Simulation summary

Q: What does r2SCAN give for Ir3SeTe5 in Cm?
A: The mean atomic volume is 23 Å³ per atom.

Q: What does r2SCAN give for C2NNb2Ta4 in P1?
A: The mean atomic volume is 14 Å³ per atom.

Q: What does PBE+D3(BJ) give for Ga2SSe in P3m1?
A: The mean atomic volume is 23 Å³ per atom.

Q: What does SevenNet-0 (machine-learned potential) give for BaPbSSe in R3m?
A: The mean atomic volume is 32 Å³ per atom.

Task: estimate the r2SCAN result for Hf3Si2 in P4/mbm.
Answer: mean atomic volume 18 Å³ per atom

Q: What does PET-MAD-S 1.6 (machine-learned potential) give for AlGaN4Sc2 in P3m1?
A: The mean atomic volume is 13 Å³ per atom.

Task: estimate the PET-MAD-S 1.6 (machine-learned potential) result for CdSe5Zn4 in I-4m2.
Answer: mean atomic volume 24 Å³ per atom

Task: estimate the PBEsol result for HfO9SnSr3Zr in Amm2.
Answer: mean atomic volume 14 Å³ per atom

Q: What does SevenNet-l3i5+D3(BJ) (machine-learned potential) give for matlockite-type bismuthyl bromide?
A: The mean atomic volume is 21 Å³ per atom.
Experiment gives it a volume of 20.64 Å³/atom (diffraction).

Q: What does PBE give for NiRu in R-3m?
A: The mean atomic volume is 12 Å³ per atom.

Q: What does PBE give for B4Fe3Ni5 in Pm?
A: The mean atomic volume is 9 Å³ per atom.

Q: What does PBEsol give for CoLaNi4 in Cmmm?
A: The mean atomic volume is 14 Å³ per atom.

Task: estimate the PBEsol result for GeHf3O8 in P-4m2.
Answer: mean atomic volume 27 Å³ per atom

Q: What does PBEsol give for molybdenum diarsenide (MoAs2) in I4/mmm?
A: The mean atomic volume is 16 Å³ per atom.
Measurements on MoAs2 (C2) find a volume of 16.77 Å³/atom (diffraction).

Q: What does LDA give for ilmenite-type lithium metaniobate?
A: The mean atomic volume is 11 Å³ per atom.
Experiment gives it a volume of 11.26 Å³/atom (diffraction).

Q: What does r2SCAN give for Ta2O5 in Pbam?
A: The mean atomic volume is 17 Å³ per atom.
Experimentally, Ta2O5 (Pmmm) has a volume of 12.73 Å³/atom (diffraction).

Task: estimate the PBEsol result for As4GaIn3 in Amm2.
Answer: mean atomic volume 27 Å³ per atom

Q: What does PBE give for Se5Te in C2?
A: The mean atomic volume is 29 Å³ per atom.

Q: What does SevenNet-0 (machine-learned potential) give for C4NbTaVZr in R3m?
A: The mean atomic volume is 11 Å³ per atom.

Task: estimate the PBEsol result for Ga2Li3Na3Zn in Cm.
Answer: mean atomic volume 22 Å³ per atom

Q: What does SevenNet-0+D3(BJ) (machine-learned potential) give for GeO4Sn in I4_1/a?
A: The mean atomic volume is 11 Å³ per atom.

Task: estimate the LDA result for GeSb2Se4 in R-3m.
Answer: mean atomic volume 23 Å³ per atom

Q: What does r2SCAN give for AlNi in P4/mmm?
A: The mean atomic volume is 12 Å³ per atom.
Experimentally, AlNi (Pm-3m) has a volume of 11.96 Å³/atom (diffraction).

Task: estimate the SevenNet-0 (machine-learned potential) result for strontium iron arsenide (SrFe2As2) in I4/mmm.
Answer: mean atomic volume 18 Å³ per atom
Measurements on it find a volume of 19.04 Å³/atom (diffraction).